We ran r2SCAN on LiZnAl4Sb5 [I-4] and found that its net magnetic moment μ is 0.00 μB per atom.
When CsCdBr3 [Imma] is calculated with r²SCAN+rVV10, the calculated band gap is 1.48 eV. When CsCdBr3 (P63/mmc) is measured, the optical gap is 4.1 eV (experimental value quoted from earlier work).
When UNpMoB6 [Pbam] is calculated with r2SCAN, the net magnetic moment μ is 0.00 μB per atom.
When LiAlC [F-43m] is calculated with HSE06, the net magnetic moment μ is 0.00 μB per atom.